First-principles data

formula	space group	system	theory	remark	magnetic moment per atom [μB/atom]	experiment
MnP-type FeP(100) slab	Pnma	slab thickness = 7.6 Å	DFT-r2SCAN	not the ground state	0.75	-
CoI2	P-3m1	sheet, 4 layers	rev-vdW-DF2	-	0.33	-
Fe2O3(0001) slab	R-3c	slab thickness = 4.4 Å	r2SCAN+rVV10	-	1.72	-
CrSn2	-	(0001) film, about 10 Å thick, with W for the outermost Cr	DFT-PBE	-	0.49	-
Mn9AgIr2N3	P-3m1	-	PBE+rVV10L	-	1.84	-
Cr2N5Ti3(100) slab	C2/m	slab thickness = 17.0 Å	DFT-r2SCAN	-	0.35	-
CoFeNiPd	Pm	-	DFT-PBEsol	-	1.34	Fe0.25Co0.25Ni0.25Pd0.25 (alloy, Fm-3m): saturation moment per atom = 1.478 μB (magnetization isotherm at 50 K)
Fe4Cu2PtNi	Amm2	-	DFT-r2SCAN	-	1.58	-
FeH4MnO4	P2/m	isolated sheet, 1-layer-thick film	DFT-HSE06	not the ground state	0.90	-
AgIr	P4/mmm	-	LAK	doubtful	0.64	-
MnZnPd2	Pmmm	(110) surface, 6.7 Å film	DFT-PBE	-	1.12	-
Cu3Au-type MnNi3(111) slab	-	slab thickness = 8.2 Å	DFT-PBEsol	-	1.29	-